Calculated properties

cadmium magnesium telluride (Cd3Mg2Te5) (R3m) (biaxially strained by +2.4% in the (0001) plane, cell otherwise fixed) was studied in DFT-LDA, where its calculated smallest direct gap equals 0.798 eV. In the lab, Cd0.6Mg0.4Te (alloy, F-43m) shows a band gap of 2.35 eV (film, 5 K). Within hybrid DFT (HSE06), Na4SO5 (I4) is found to have a calculated smallest direct gap of 3.829 eV.